DFT results

SevenNet-l3i5 (machine-learned potential) run on lead zirconium tin oxide (Pb2ZrSnO6) (Pmm2, orthorhombic) finished: mean atomic volume = 14.7 Å³/atom
DFT-r2SCAN run on Rh (Fm-3m, cubic) finished: mean atomic volume = 13.8 Å³/atom; vs measured: volume 13.75 Å³/atom (diffraction)
Stillinger-Weber (force field) run on Cd2SSe (R3m, rhombohedral), 25% unlike-species pairs, R3m ordering finished: mean atomic volume = 26.2 Å³/atom
DFT-PBEsol run on CuPt-ordered InGaAs2 (R3m), +1% biaxial strain in the (0001) plane finished: mean atomic volume = 25.8 Å³/atom